Q: What does hybrid DFT (HSE06) give for MgZn4SSe4 (space group R3m)?
A: The calculated direct band gap is 2.611 eV.

Task: estimate the DFT (r2SCAN) result for Hg1 Mg1 S4 Zn2 (space group R3m) (under biaxial strain of +1.2% in the (0001) plane).
Answer: strain energy Es 2.274 meV atom⁻¹ and ⟨σ∥⟩ (tension positive) 1.372 GPa

Task: estimate the DFT (r2SCAN) result for Fe5 Mn1 (space group F4̄3m) (at p = 5 GPa).
Answer: cell length a 6.587 Å, mass density 7.767 g/cm^3, average distance from each atom to its closest neighbor 2.460 Å and average distance from the Mn site to its 16 nearest neighbors 2.761 Å

Task: estimate the DFT (r2SCAN) result for Au1 Ba2 P1 (space group Fm3̄m) (under biaxial strain of +1.5% in the (111) plane).
Answer: wavenumber of the lowest-lying optical phonon at the Brillouin zone centre (negative if imaginary) 58.33 cm^-1, relative permittivity εr (electronic contribution, averaged over directions) 14.50 and isotropically averaged refractive index n(λ → ∞) 3.808

Task: estimate the DFT (r2SCAN) result for Al1 Ir1 Li2 O4 (space group P2/m) (under biaxial strain of -1% in the (100) plane).
Answer: static dielectric constant ε0 15.8

Task: estimate the PET-OMat-S (machine-learned potential) result for In5PN2Sb2 (space group C2/m).
Answer: GH 17.70 GPa, Hill-averaged Young's modulus 48.26 GPa, isotropic Poisson ratio (VRH) 0.363, longitudinal wave velocity of the polycrystalline aggregate 3.459 km s⁻¹, vt (polycrystal) 1.604 km s⁻¹ and θD from the mean sound velocity 194.5 K

Task: estimate the DFT-PBEsol result for B2 N1 P1 (space group Pmc2₁) (remark: without LO-TO splitting).
Answer: highest Γ-point phonon frequency 958 cm^-1

Task: estimate the BEEF-vdW result for low cristobalite (SiO₂) (under biaxial strain of +2% in the (110) plane).
Answer: V/N 15.0 A^3/atom
Experiment gives unstrained SiO2 (P41212) a volume of 14.27 Å³/atom (296 K, diffraction).

Q: What does r²SCAN+SOC give for Al1 Cu1 Hg2 S4 (space group I4̄2m)?
A: The harmonic mean of the directional hole effective masses is 2.802 mₑ.

Task: estimate the SOGGA result for As1 Ba1 Co1 O6 (space group P312).
Answer: GH 44.92 GPa, Hill-averaged Young's modulus 118.6 GPa, elastic constant C11 218.0 GPa, elastic constant C12 101.7 GPa, elastic constant C13 64.00 GPa and elastic constant C33 137.7 GPa

Q: What does Stillinger-Weber (force field) give for Cd1 Se2 Te2 Zn3 (space group R3m)?
A: The wavenumber of the lowest-lying optical phonon at the Brillouin zone centre (negative if imaginary) is 44.37 cm^-1.

Task: estimate the DFT (r2SCAN) result for cotunnite-type PbBr2 (space group Pnma) (at 2 GPa).
Answer: bulk modulus 35 GPa

Q: What does PET-MAD-S 1.6 (machine-learned potential) give for Mo5 Sc1 (space group P4/mmm)?
A: The bulk modulus is 170 GPa.

Q: What does DFT-PBEsol give for Ge4 Si3 Sn5 (space group P3m1)?
A: The V/N is 26.6 A^3/atom.

Q: What does rVV10 give for S1 Se7 Zr4 (space group P3m1)?
A: The calculated direct band gap is 0.853 eV.

Q: What does DFT-PBEsol give for anatase HfO₂ (at p = 6 GPa) (remark: without LO-TO splitting)?
A: The highest Γ-point phonon frequency is 689 cm^-1.
When HfO2 (P21/c) at ambient pressure is measured, the highest zone-centre phonon is 773 cm⁻¹ (Raman scattering).

Task: estimate the MACE-MPA-0 (machine-learned potential) result for C1 Mg1 Ni1 Rh2 (space group P4/mmm).
Answer: V/N 12.4 A^3/atom

Task: estimate the r²SCAN-L result for Al2 Rh1 Sr1 Zn1 (space group I4mm).
Answer: heat of formation -0.51 eV/atom

Task: estimate the DFT (r2SCAN) result for Co5 Mn1 Pt2 (space group I4/mmm).
Answer: DOS near EF (about ±0.4 eV) 0.621 states/eV per atom, near-EF spin polarization -53.48 %, GH 95.41 GPa, Hill-averaged Young's modulus 246.0 GPa, maximum phonon frequency at Γ (simulation cell) 287.5 cm^-1 and max. atomic spin moment ms 3.736 μB

Task: estimate the hybrid DFT (HSE06) result for YOsGe3 (space group I4mm).
Answer: calculated energy gap 0.00 eV

Q: What does DFT (LDA) give for Hf4 S1 Se4 Te3 (space group P3m1)?
A: The DOS near EF (about ±0.4 eV) is 0.183 states/eV per atom.

Q: What does MS2 give for Ga2 Mg6 N1 (space group Fm3̄m)?
A: The V/N is 17.4 A^3/atom.

Q: What does r²SCAN+D3(BJ) give for In1 S1 (space group Pnnm) (remark: without LO-TO splitting)?
A: The highest Γ-point phonon frequency is 338 cm^-1.
In experiments on it, the highest zone-centre phonon is 317.6 cm⁻¹ (single crystal, 300 K, Raman scattering).

Q: What does r²SCAN+D3(BJ) give for Al1 H1 Na1 Sb1 (space group P6₃mc)?
A: The harmonic mean of the directional hole effective masses is 0.285 mₑ.